crystal	symmetry	system	method	calculated smallest direct gap [eV]	experiment
zincblende AlP	No. 216	+2% (001) biaxial strain	HSE06@PBE	3.848	unstrained AlP (zincblende, F-43m): smallest direct gap = 3.62 eV (298 K)
CaC2-type BaO2	-	-	PBE0@PBE	4.659	-
PbSi2N4	Pm	-	GLLB-SC	1.893	-
TiBaO3	No. 20	+0.8% (001) biaxial strain	PBE	1.988	unstrained TiBaO3 (tetragonal, P4mm): smallest direct gap = 3.05 eV (single crystal, 298 K, from k^2 extrapolation, optical absorption edge)
WSSe	No. 6	-1.2% (001) biaxial strain	GFN1-xTB (tight binding)	1.512	WSSe (alloy, P63/mmc): optical gap = 1.77 eV (1 layer, micro-photoluminescence peak)
InGaN2	P3m1	-	r²SCAN	0.679	In0.5Ga0.5N (alloy, wurtzite, P63mc): band gap = 1.75 eV (film, 295 K, optical absorption)
PdKCsF6	No. 216	with the lattice vectors of CsKNiF6	HSEsol	4.449	-
Sn2HfSiO8	No. 6	-	PBE0@PBE	4.499	-